compound; space group; case; theory; remark; static relative permittivity; lab value
Na4GaICl4; C2/m, #12; -; r2SCAN; -; 17.4; -
CsPbBr3; Cmcm; +2.4% biaxial strain in the (010) plane; PBEsol; -; 21.4; unstrained CsPbBr3 (Pnma): static permittivity 20.5 (MHz dielectric measurement)
Hf2GeSiO8; C2/m, #12; -; PBEsol; -; 23.2; -
MgGa2SiO6; R3, #146; -; PBEsol; -; 12.5; -
CaTaNO2; P4mm, #99; -; PBEsol; -; 32.7; -
Li2H4O2BrI; Pmm2, #25; -0.5% [001] uniaxial strain; PBEsol; doubtful: two programs disagree under PBEsol; 11.8; -
CsRbHOBr; Cm, #8; -; PBEsol; doubtful: the cells may differ in a second way, such as a distortion that only some of them made, so their differences needn't come from the stated change; 9.6; -
Cu2ZnICl3; Cm, #8; -; PBEsol; -; 6.7; -
thorium nitride bromide; P4/nmm, #129; -; r2SCAN; -; 20.1; -
RbNaZnS2; C2/c; on the lattice of CsNaZnS2; PBEsol; -; 11.6; -
LuScAl2O6; R3; -; PBEsol; -; 15.6; -
KCuCl2; I-42d, #122; under biaxial strain of -0.75% in the (001) plane; r2SCAN; -; 8.6; -
BaTl2S2Se2; Cccm, #66; -; r2SCAN; -; 12.1; -
SrCaIn4O8; F-43m, #216; in the SrCaSc4O8 lattice; r2SCAN; -; 8.5; -
barium metasilicate; R-3m, #166; -3% [1-100] uniaxial strain; r2SCAN; -; 23.7; unstrained BaSiO3 (P212121): static permittivity 11.1 (polycrystal, 92.4% dense, Hakki-Coleman resonator)
MgSbS2I; C2/m, #12; -; PBEsol; -; 28.8; -
Li2BeSiTe4; I-4, #82; pressurized to 4 GPa; r2SCAN; -; 8.0; -
RbSr2TaO5; Immm, #71; -; r2SCAN; -; 21.0; -
Li2Tl2SSe3; C2, #5; -; PBEsol; doubtful; 12.9; -
KVCl6; F-43m, #216; -; PBEsol; doubtful; 10.1; -
K3Ag3P2; R-3m; -; r2SCAN; -; 12.2; -
Au2HPS4; P1, #1; in the Ag2HPS4 lattice; r2SCAN; -; 9.4; -
titanium(IV) oxide; Ibam, #72; -; PBEsol; -; 7.6; TiO2 (phase not stated): static permittivity 100 (same at 1 MHz)
wurtzite magnesium selenide; -; under biaxial strain of -1% in the (0001) plane; r2SCAN; -; 6.6; -
LiInSSe; I212121; -3% uniaxial strain along [100]; r2SCAN; -; 8.1; -
orthorhombic perovskite lanthanum scandium oxide; -; -1.2% [010] uniaxial strain; r2SCAN; -; 29.2; unstrained LaScO3 (Pnma): static permittivity 30 (298 K)
RaSr2Se3; P-3m1, #164; under biaxial strain of -1% in the (11-20) plane; r2SCAN; -; 11.0; -
Sr2CaSSe2; C2/c; -; PBEsol; -; 12.2; -
rhombohedral LaGaO3; R-3c; -; PBEsol; -; 34.3; LaGaO3 (distorted perovskite, Pnma): static permittivity 25
MgSc2GeO6; R3, #146; in the MgSc2SnO6 lattice; r2SCAN; -; 18.9; -
Al3GaP2As2; Amm2, #38; +0.8% [100] uniaxial strain; r2SCAN+D3(BJ); -; 10.4; -
CsHSe; P21/m, #11; -; PBEsol; -; 6.8; -